Sc2Pd2Sn (#166) / MACE-MPA-0 (machine-learned potential) / formation energy from the elements: -0.8 eV per atom
Al2TeSeS3 (#8) / PBE0 / calculated band gap E_g: 2.4 eV
VTe2 (#160), two-dimensional (2D) nanosheet, 2-layer slab / vdW-DF2 / electron work function: 5.2 eV; vs experimental value: VTe2 (P-3m1): work function 4.7 eV (film, 1 layer, (001) face, 300 K, synchrotron photoemission)
PbSnSe2 (P4/nmm), (100) surface, 8.7 Å film / HISS / electron affinity: 3.6 eV
ZrGeO4 (#14) / r2SCAN+rVV10 / m_e*: 0.79 m_0
SrCaSn (#216) / DFT-HSE06 / calculated direct gap E_g,dir: 1.091 eV
TiNiAl2, (001) film, about 12 Å thick (on the ordered crystal's own axes), with Ge for the outermost Al / DFT-r2SCAN / calculated band gap E_g: 0.0 eV
CaPb3Zr4O12 (#1), neutral V_Zr (site 3 of 4), 40-atom supercell, referenced to the pure elements / DFT (LDA) (remark: doubtful: it includes the strain energy of another functional's geometry) / formation energy: 12.7 eV
NiMn6Pd (#25) / MACE-MPA-0 (machine-learned potential) / volume: 12 A^3/atom
V2RhC (R3m) / BEEF-vdW (remark: doubtful: it includes the strain energy of another functional's geometry) / formation energy from the elements: -0.5 eV per atom
Sc2PTe2 (R-3m), sheet, 1 layer / rVV10 / electron work function: 5.6 eV
LaRhNiSnAs (P4/nmm) / DFT-PBEsol / volume: 19 A^3/atom
Mo2Ir3Co3 (Amm2) / PET-OMat-S (machine-learned potential) / volume: 13 A^3/atom
SrHfO3 (R-3c), neutral Hf vacancy, 30-atom cell, from the pure elements / DFT-r2SCAN (remark: doubtful: the cell's symmetry or starting geometry may have kept it from a lower structure) / formation energy: 18.2 eV
MgCd5S6 (#146), Sb_S (site 4 of 4), 16.7% Sb doping / DFT-PBEsol / calculated widest band gap in the vicinity of the Fermi level: 0.610 eV / calculated energy gap between occupied and unoccupied states: 0.000 eV
In5N2AsSb2(010) surface (#8), d_slab = 4.0 Å / DFT-PBEsol / ionization potential: 5.1 eV
TiMoMn4 (#216), Cd_Mn, site fraction 1/16 / DFT-PBEsol / density of states within about 0.4 eV of the Fermi energy: 1.351 states/eV per atom
A15 Ta3Au (#223), Y_Au, site fraction 1/8 / DFT-HSE06 / density of states within about 0.4 eV of the Fermi energy: 0.830 states/eV per atom
HfNbV2O8 (#8), Ta_V (6-fold site), site fraction 1/6 / HSE03 / cell spin magnetic moment: 9 Bohr magnetons / largest atomic spin magnetic moment: 1.648 Bohr magnetons
Mg8In3(100) surface (#12), d_slab = 4.8 Å / DFT-r2SCAN / surface energy: 0.8 J m⁻²
LiCuAl2Se4 (#121), Ge_Al, site fraction 1/8 / TASK (remark: doubtful) / cell spin magnetic moment: 0.111 Bohr magnetons / largest atomic spin magnetic moment: 0.017 Bohr magnetons
Ti2SiN (#194), neutral N_Si, 32-atom supercell, referenced to the pure elements / DFT-r2SCAN / formation energy: 0.9 eV
Zr2TiNbN4 (P4mm), (110) surface, 11.1 Å film / DFT-PBEsol / electron work function: 2.7 eV
CoPtZn2(110) surface (#225), d_slab = 6.2 Å / DFT-r2SCAN / surface energy: 1.2 J m⁻²
TaPt2Si3(110) surface (#26), d_slab = 10.0 Å / DFT-r2SCAN / density of states within about 0.2 eV of the Fermi energy: 0.372 states/eV per atom
WPt5 (#65), neutral V_W, periodic cell with 36 atoms / DFT-HSE06 / density of states within about 0.4 eV of the Fermi energy: 0.675 states/eV per atom
Bi3SbTe6(010) surface (#11), d_slab = 6.5 Å / DFT-PBEsol / nearest-neighbor distance averaged over all atoms: 2.934 Å / film thickness t from the outermost nuclear positions: 4.832 Å / min. internuclear distance: 2.775 Å
NaAuC2 (P4/mmm), (110) surface, 13.1 Å film / DFT-r2SCAN / calculated direct gap E_g,dir: 1.528 eV
Ge5Si7 (#25), Sn_Ge (site 4 of 5), 10% Sn doping / DFT-HSE06 / unit-cell parameter a: 3.936 Å / cell parameter along the b axis: 3.941 Å / unit-cell parameter c: 16.71 Å / ⟨d⟩ from the doped site to its 4 NNs: 2.552 Å / volumetric strain based on volume per atom: 1.994 %
Sr3AsSb (#59) / optB88-vdW / calculated band gap E_g: 0.9 eV
La2Ni2Ga (C2/c), (010) surface, 11.0 Å film / HSEsol / density of states within about 0.2 eV of the Fermi energy: 0.608 states/eV per atom
Pd2Si (#129), neutral Pd_Si, in the silicon-rich limit, using a cell of 24 atoms / DFT-r2SCAN / formation energy: 3.5 eV